Computed values

crystal	space group	system	theory	remark	result	lab value
delafossite CuLaO2	R-3m	Zn_Cu center, 1 out of 8	PBEsol	-	calculated widest gap near the Fermi level 2.062 eV; calculated gap between filled and empty levels 0.000 eV	-
SnPb4Se5	R-3m	-	SCAN	-	calculated widest gap near the Fermi level 0.234 eV; calculated gap between filled and empty levels 0.234 eV	-
Ge9Si5	Cm	-	r2SCAN	-	calculated widest gap near the Fermi level 0.676 eV; calculated gap between filled and empty levels 0.676 eV	-
WSSe	Cm	As_Se center (site 4 of 4), 12.5% As-doped	GFN1-xTB (tight binding)	-	calculated widest gap near the Fermi level 0.860 eV; calculated gap between filled and empty levels 0.000 eV	WSSe (P3m1): optical gap = 1.89 eV (film, 1 layer, 4 K, reflectance contrast and photoluminescence)
ordered PbHf0.2Ti0.8O3	Cm	neutral V_Pb center (site 4 of 5), 25-atom supercell	HSE03	doubtful: the moment doesn't fit the electron count, so bands are partly filled on this k-mesh	calculated widest gap near the Fermi level 2.781 eV; calculated gap between filled and empty levels 0.000 eV; net spin moment of the cell 1 μB; largest spin moment on one atom 0.131 μB	-
Mg4ZrSnO8	P2/m	Bi substituting for Mg (site 2 of 2), 12.5% Bi	PBEsol	-	calculated widest gap near the Fermi level 2.635 eV; calculated gap between filled and empty levels 0.000 eV	-
ordered Mg0.2Zn0.8O	R3m	Mn_Zn center (site 4 of 4), 1 out of 12	HSE03	doubtful: the step to a band edge, which was taken from another method's bands, may not hold here	calculated widest gap near the Fermi level 1.183 eV; calculated gap between filled and empty levels 1.183 eV	Mg0.2Zn0.8O (alloy, wurtzite, P63mc): optical gap = 3.75 eV (film, 300 K, nominal composition, Mg fraction 0.1725 by EDX, Tauc plot of absorption)
SiO2	Fddd	-	PBE+D3(BJ)	-	calculated widest gap near the Fermi level 5.663 eV; calculated gap between filled and empty levels 5.663 eV	SiO2 (amorphous, fused silica): band gap = 8.9 eV